First-principles data

Compound  Symmetry  System  Method  Remark  Result  experimental value
barium lead fluoride BaPb2F6  Immm, No. 71  -  N12  -  electron band mass 0.85 m_e  -
Sc2H2FBr3  P3m1, No. 156  -  rVV10  -  E_f -1.8 eV/atom  -
zirconium titanium platinum silicide ZrTiPt2Si2  P-4m2, No. 115  -  r²SCAN  -  lowest zone-center optical phonon frequency (negative if imaginary) 105.3 cm-1; ε∞ (isotropic average) 15.76; orientationally averaged refractive index in the long-wavelength limit 3.970  -
W5Cr  P4/mmm  -  PET-OMat-S (machine-learned potential)  -  atomic volume 15 Å3/atom  -
Ti2VMoN4  P-6m2  -  r²SCAN  -  E_f -1.3 eV/atom  -
intermetallic NbMoRuPt  Ama2, No. 40  -  HSEsol+SOC  -  atomic volume 15 Å3/atom  -
In4GaN2Sb3  R3m  -  r²SCAN  doubtful  electronic density of states near the Fermi level (within about 0.2 eV) 0.175 states/eV per atom  -
ZrSn  Cmcm  -  HSE06  -  atomic volume 23 Å3/atom  -
zinc tantalum nitride ZnTa2N4  Fd-3m, No. 227  -  HISS  -  theoretical minimum vertical band gap 1.662 eV; orientationally averaged effective hole mass (harmonic average) 0.426 m_e  -
Ti3Co2Ga3  P-62m  -  LDA (VWN)  -  electronic density of states near the Fermi level (within about 0.2 eV) 0.526 states/eV per atom  -
titanium niobium aluminum nitride TiNbAlN  P-6m2, No. 187  -  PBEsol+DMFT  -  theoretical energy band gap 0.0 eV  -
geikielite (MgTiO3)  R-3  -  PBEsol  without LO-TO splitting  highest-frequency Γ mode without LO–TO splitting 702 cm-1  highest zone-centre phonon = 714 cm⁻¹ (powder, 293 K, Raman spectroscopy)
intermetallic NiIn2  Fm-3m, No. 225  -  vdW-DF3-opt1  -  theoretical energy band gap 0.0 eV  -
intermetallic Mo2Co5NiAl4  I4/mmm, No. 139  -  SevenNet-l3i5 (machine-learned potential)  -  shear sound speed (polycrystalline) 3.110 km/s; elastic Debye temperature θD 449.1 K  -
gallium aluminum nitride GaAl3N4  P-4m2, No. 115  -  PBEsol  -  atomic volume 11 Å3/atom  -
MgPb3Se2Te2  R3m, No. 160  -  rev-vdW-DF2  -  orientationally averaged effective hole mass (harmonic average) 0.137 m_e  -
SiGe  P63mc, No. 186  +1% (10-10) biaxial strain  LDA  -  atomic volume 21 Å3/atom  -
lithium lead iridium hydride LiPbIrH6  F-43m, No. 216  -  HSE06  -  theoretical minimum vertical band gap 2.781 eV  -
zirconium cadmium carbide Zr3CdC  Pm-3m, No. 221  in the Zr3InC lattice  r²SCAN-L  -  theoretical energy band gap 0.0 eV  -
CdAuAgSiS4  I-4, No. 82  -  r²SCAN+SOC  doubtful: the cell and its end members may not have kept one structure  energy relative to the composition-weighted average of Ag2CdSiS4 and Au2CdSiS4 in their I-42m forms -0.418 meV per atom  -
Al2GaP2As  P3m1, No. 156  +2.25% (0001) biaxial strain  r²SCAN  -  theoretical minimum vertical band gap 1.628 eV  -
Sr2SH2  I4/mmm, No. 139  -  N12  -  E_f -0.9 eV/atom  -
potassium metatantalate  Cmmm, No. 65  -  PET-OMAD-S (machine-learned potential)  -  atomic volume 13 Å3/atom  KTaO3 (Pm-3m): volume = 12.69 Å³/atom (298 K, diffraction)
cadmium gallium tin arsenide CdGa2SnAs4  I-42m, No. 121  -  rev-vdW-DF2  -  bulk modulus 53 GPa  -